First-principles data

Formula	Symmetry	Case	experimental value	Functional	Remark	Result
Mg2Br3I	No. 156	uniaxial strain ∥ [11-20]: +1.5%	-	PBE+D3(BJ)	-	volume 28 Å³ per atom
niobium pentoxide (Nb2O5)	No. 65	uniaxial strain ∥ [100]: -2.4%	unstrained Nb2O5 (orthorhombic, Pbam): band gap 3.5 eV	HSE06@PBE	-	theoretical smallest direct gap 4.132 eV
GaScLa2O6	No. 14	-	-	MACE-MPA-0 (machine-learned potential)	without LO-TO splitting	highest zone-center phonon frequency 632 cm⁻¹
AlGa2In3N6	No. 156	-	-	HSE06@PBE	-	theoretical smallest direct gap 1.148 eV
Al3Ta2N3O4	I-4m2	-	-	r2SCAN	-	volume 12 Å³ per atom
SnZr3	No. 225	uniaxial strain ∥ [111]: +4.5%	-	SevenNet-0 (machine-learned potential)	without LO-TO splitting	highest zone-center phonon frequency 155 cm⁻¹
AlNi2Co	No. 166	lattice fixed to that of CoCu2Al	-	PBE	-	density of states within about 0.2 eV of the Fermi level 1.055 states/eV per atom; mean Fermi velocity 2.774 10⁵ m/s; spin polarisation near the Fermi level -53.60 %; largest spin moment on one atom 1.845 μB
Hf2GeSiO8	No. 82	under biaxial strain of +3% in the (110) plane	-	MACE-MPA-0 (machine-learned potential)	-	volume 11 Å³ per atom
CoMnC2O6	No. 148	-	-	LDA	not the ground state	density 4.317 g/cm³; mean distance to the nearest neighbour 1.446 Å; lattice constant a 4.630 Å; lattice constant c 14.54 Å; mean distance from the Mn site to its 6 nearest neighbours 2.106 Å
zinc-blende GaP	F-43m	-	highest zone-centre phonon 367 cm⁻¹ (zinc blende, Raman spectroscopy)	PBE	without LO-TO splitting	highest zone-center phonon frequency 344 cm⁻¹
Ni3PdCo2Fe2	No. 25	under +4.5% shear between [100] and [010]	-	LDA	-	density of states within about 0.2 eV of the Fermi level 0.781 states/eV per atom; spin polarisation near the Fermi level -57.71 %; largest spin moment on one atom 2.859 μB
Ge3Si	No. 12	uniaxial strain ∥ [001]: +2%	-	Tersoff (force field)	-	energy relative to the unstrained cell 3.834 meV/atom; uniaxial stress, positive in tension 2.801 GPa
Hf2SrBaO6	No. 160	-	-	PBEsol	-	theoretical smallest direct gap 3.620 eV
K2ClBr	No. 166	under biaxial strain of +2.25% in the (0001) plane	-	PET-OMat-S (machine-learned potential)	-	volume 36 Å³ per atom
Ga2InAs2Sb	No. 156	-	-	PET-OMat-S (machine-learned potential)	-	shear modulus (Hill average) 25.26 GPa; Young's modulus (Hill average) 64.14 GPa; elastic constant C11 76.27 GPa; elastic constant C12 28.48 GPa; elastic constant C13 27.95 GPa; elastic constant C33 98.94 GPa
TaBiPb2O6	No. 148	-	-	LAK	-	formation energy -2.0 eV per atom
zirconium tetrachloride (ZrCl4)	No. 13	-	volume 27.82 Å³/atom (diffraction)	PBE+D3(BJ)	-	volume 28 Å³ per atom
TlPt2S3	No. 164	under biaxial strain of -0.75% in the (0001) plane	-	PBE	-	energy relative to the unstrained cell 0.929 meV/atom; mean in-plane stress, positive in tension -0.828 GPa
RuRhCo2	Cmmm	+1.6% biaxial strain in the (001) plane	-	r²SCAN+rVV10	doubtful	volume 13 Å³ per atom
LuCu5	F-43m	-	-	LDA	-	density of states within about 0.2 eV of the Fermi level 0.539 states/eV per atom
Pd8Ge3Si	No. 25	at 8 GPa	-	LAK	-	density of states within about 0.4 eV of the Fermi level 0.386 states/eV per atom
Ga2SeS	No. 187	-	-	SevenNet-0+D3(BJ) (machine-learned potential)	-	bulk modulus 27 GPa
NbOBrI	-	free-standing 2D crystal	-	PBE	-	electron affinity 4.4 eV
InAgLi2	No. 216	-	a = 6.58 Å (X-ray powder diffraction)	PBE	-	lattice constant a 6.572 Å; density 5.537 g/cm³; mean distance to the nearest neighbour 2.846 Å